Calculations on CuHg₂BS₄ in I4̄2m with r2SCAN+rVV10 yield a density of 6.53 g/cm³, an energy above competing phases of 78 meV/atom and a cohesive energy of 3.30 eV/atom.

Calculations on Ca₃GaN₃ in P6₃/m with DD-RSH-CAM with spin-orbit coupling yield a calculated excess of the least direct gap over the band gap by DD-RSH-CAM of 0.32 eV.

With r2SCAN, we obtain for CaCu₃Mn₂Ru₂O₁₂ in C2/m a ratio of the second-greatest to the greatest of the three principal plasma energies of 0.78, a share of sunlight that a flat surface absorbs of 67 %, a transmittance of daylight through a film 10 nm thick of 49 %, a plasmonic quality −ε1/ε2 at 633 nm of 0.00, a reflectance at 633 nm of 31 % and a contrast of the reflectance between polarisations at 633 nm of 6 points.

With HSE06, we obtain for calcium wolframate in I4₁/a a lattice thermal conductivity in its best direction at 300 K by the Boltzmann equation in HSE06 of 2.41 W/(m K).

Calculations on LuMnGe₂ in Cmmm with r2SCAN yield a net magnetic moment of 0.00 μB per atom.

With r2SCAN, we obtain for Rb₃Mn₂Br₇ in I4/mmm a largest atomic moment of 4.44 μB, a magnetisation of 0.00 T and a lead of parallel spins over the best other order of -50 meV per magnetic atom.

With an optimally tuned hybrid with spin-orbit coupling, we obtain for Sr2PbO4 in Pbam a calculated band gap of 3.11 eV. As measured, it has a band gap of 1.75 eV (orthorhombic Pbam, powder, 300 K, UV-Vis diffuse reflectance).

Calculations on CaZrTi2O7 in P-1 with HSE06 yield a volume of 11.5 Å³ per atom.

Calculations on cerussite (lead(II) carbonate) with the Bethe-Salpeter equation (on r2SCAN's bands, from G0W0's gap) yield a calculated photon energy of the first bright exciton (counted from G0W0's gap) of 5.35 eV.

With HSE06, we obtain for ZnGa₂GeN₄ in Pmn2₁ a calculated least direct gap of 3.24 eV, a density of 6.09 g/cm³ and an energy above competing phases of -1 meV/atom. When ZnGa2GeN4 (alloy, P63mc) is measured, the band gap is 3.02 eV.

With r2SCAN+U, we obtain for FeTiO3 in Cc a density of 4.79 g/cm³ and an energy above competing phases of 25 meV/atom. Experiment gives FeTiO3 (ilmenite, R-3) a density of 4.7 g/cm³ (specific gravity).

Calculations on the (0001) face of KBaGa in P3̄m1 with PBEsol yield a work function of 2.25 eV.